HSE06 hybrid DFT run on Co2VSi2 (space group I4/mmm) finished: average volume per atom = 11.9 Å³/atom
DFT (PBEsol) run on Ba3Sb2O8 (space group R-3m), (0001) in-plane biaxial strain of +2.4% finished: average volume per atom = 17.7 Å³/atom
DFT-LDA run on magnesium boron nitride (Mg3BN3) (space group P4/mmm), (001) in-plane biaxial strain of +3% finished: average volume per atom = 11.1 Å³/atom [experimental value: unstrained Mg3BN3 (P63/mmc): volume 12.46 Å³/atom (diffraction)]
SevenNet-l3i5+D3(BJ) (machine-learned potential) run on AgAuS (space group P21/m) finished: average volume per atom = 22.2 Å³/atom